Task: estimate the LDA result for α-SSn (at 1.5 GPa).
Answer: calculated band gap 0.72 eV
Experimentally, SSn (orthorhombic (GeS-type, Pnma)) at ambient pressure has a band gap of 1.16 eV (single crystal, 20 K, x-polarised optical absorption).

Task: estimate the LDA result for rhombohedral As5BGa3In (space group R3m).
Answer: calculated band gap 0.00 eV

Task: estimate the r2SCAN+D3(BJ) result for AsOF (space group Pna21) (+2% uniaxial strain along [001]).
Answer: calculated band gap 4.55 eV

Task: estimate the HSE03 result for monoclinic AsSc2Te (space group C2/m).
Answer: calculated band gap 0.00 eV

Task: estimate the LDA result for tetragonal Ge2Ti (space group I4/mmm) (constrained to the MoGe2 lattice).
Answer: calculated band gap 0.00 eV
In experiments on unstrained Ge2Ti (Fddd), the band gap is 0 eV (metallic, no gap).

Q: What does r2SCAN-L give for tetragonal Cr8NbTa3 (space group P-4m2)?
A: The calculated band gap is 0.00 eV.

Q: What does r²SCAN give for tetragonal NiSiW2 (space group P4/mmm)?
A: The calculated band gap is 0.00 eV.

Q: What does evGW0@r2SCAN give for Cu2TlAlS4 (space group I-4)?
A: The calculated band gap is 0.69 eV.

Task: estimate the WC result for LiHg2BSe4 (space group I-4) (-3% biaxial strain in the (001) plane).
Answer: calculated band gap 0.85 eV

Q: What does HSE06 give for tetragonal Al4InSb5 (space group I-4m2)?
A: The calculated band gap is 1.66 eV.

Q: What does PBEsol give for PdAuCuSn2 (space group P3m1)?
A: The calculated band gap is 0.00 eV.

Task: estimate the HSE06 result for rhombohedral Cu2MgSr (space group R3m).
Answer: calculated band gap 0.00 eV

Q: What does HSE03 give for trigonal AlN3Sc2 (space group P-3m1)?
A: The calculated band gap is 1.22 eV.

Task: estimate the evGW@r2SCAN result for tetragonal Ag2S4SnZn (space group I-42m) (+1.5% equibiaxial strain in (001), other strain components zero).
Answer: calculated band gap 1.38 eV

Task: estimate the GW (G0W0@HSE06) result for triclinic O5V2 (space group P-1) (at 6 GPa).
Answer: calculated band gap 3.32 eV
As measured, O5V2 (phase not stated) has an optical gap of 2.2 eV (undoped).

Q: What does M06-SX give for Ga3Al2AsSb4 (space group Imm2)?
A: The calculated band gap is 1.05 eV.

Q: What does HSE06 give for orthorhombic Hf2NTa (space group Cmmm)?
A: The calculated band gap is 0.00 eV.

Task: estimate the r²SCAN result for monoclinic BaSn2Te4Tl2 (space group C2/m) (uniaxial ε_[010] = +3%, ε⊥ = 0).
Answer: calculated band gap 0.78 eV

Task: estimate the sX-LDA result for cubic BiInSn (space group F-43m).
Answer: calculated band gap 0.00 eV

Q: What does HISS+SOC give for monoclinic S4TeZr (space group C2/m)?
A: The calculated band gap is 1.56 eV.

Q: What does LDA give for orthorhombic Rh2Ta (space group Cmmm) (biaxially strained by +1.6% in the (001) plane)?
A: The calculated band gap is 0.00 eV.

Q: What does HSE06 give for tetragonal NbO8ScSi2 (space group I-4m2)?
A: The calculated band gap is 4.50 eV.

Task: estimate the HSE06 result for tetragonal NiPd3Si2 (space group P-4m2).
Answer: calculated band gap 0.00 eV

Q: What does GW (G0W0@r2SCAN) give for cubic Pb7Se8Sn (space group Fm-3m)?
A: The calculated band gap is 0.17 eV.

Task: estimate the HSE06 result for orthorhombic CdHg4SSe4 (space group Imm2).
Answer: calculated band gap 0.25 eV

Q: What does WC give for tetragonal CsPSr (space group P4/nmm)?
A: The calculated band gap is 1.12 eV.

Task: estimate the AM05 result for zinc-blende CdSe (space group F-43m) (-1.6% uniaxial strain along [111]).
Answer: calculated band gap 0.64 eV
Measurements on unstrained CdSe (sphalerite, F-43m) find a band gap of 1.7 eV (300 K, direct).

Q: What does optB88-vdW give for cubic CoSn2 (space group Fm-3m) (biaxially strained by +0.5% in the (001) plane)?
A: The calculated band gap is 0.00 eV.

Task: estimate the HISS+SOC result for cubic In3Li (space group Pm-3m).
Answer: calculated band gap 0.00 eV

Q: What does rSCAN give for HfZnAl2 (space group I4/mmm)?
A: The calculated band gap is 0.00 eV.

Task: estimate the PBE0 result for In2O3 (space group Pbcn) (+4.5% biaxial strain in the (001) plane, other dimensions held).
Answer: calculated band gap 2.50 eV
In experiments on In2O3 (Ia-3), the optical gap is 3.75 eV (undoped).

Q: What does HSE06 give for rhombohedral As2CaO6Pd (space group R3) (remark: doubtful: the cell may not be fully relaxed)?
A: The calculated band gap is 2.47 eV.